At the PBE level, SnGeSi4 (P3m1) (-0.75% uniaxial strain along [1-100]) shows a mean atomic volume of 23.2 Å^3/atom.
According to SevenNet-l3i5 (machine-learned potential), TiTaCo6 (P4/mmm) has a mean atomic volume of 11.9 Å^3/atom.
At the PBEsol level, TaNbS5 (I4mm) (at 1 GPa) shows a mean atomic volume of 33.0 Å^3/atom.
According to r2SCAN, Te (C2/m) (at 4 GPa) has a mean atomic volume of 29.6 Å^3/atom. Measurements on Te (P3121) at ambient pressure find a volume of 34.00 Å³/atom (diffraction).
According to r²SCAN+D3(BJ)-ATM, SbNbO4 (P-1) has a mean atomic volume of 13.8 Å^3/atom. When SbNbO4 (Pna21) is measured, the volume is 13.47 Å³/atom (diffraction).
According to PBEsol, WMoC2 (P63/mmc) (+0.75% biaxial strain in the (0001) plane) has a mean atomic volume of 10.4 Å^3/atom.
At the PBE level, HfZrGeSiO8 (I-4) shows a mean atomic volume of 10.4 Å^3/atom.
According to PET-MAD-S 1.6+D3(BJ) (machine-learned potential), InBNP (P3m1) (-2.4% biaxial strain in the (0001) plane) has a mean atomic volume of 13.2 Å^3/atom.
At the LDA level, RuSi (Fm-3m) shows a mean atomic volume of 14.0 Å^3/atom.
At the PBEsol level, Ti2Si3C5 (R3m) (+2.4% biaxial strain in the (0001) plane) shows a mean atomic volume of 11.7 Å^3/atom.
At the PBE level, TiSiO4 (P-6m2) (-0.5% uniaxial strain along [11-20]) shows a mean atomic volume of 20.9 Å^3/atom.
According to MACE-MPA-0 (machine-learned potential), SnSiO4 (C2) (+3% biaxial strain in the (010) plane) has a mean atomic volume of 19.6 Å^3/atom.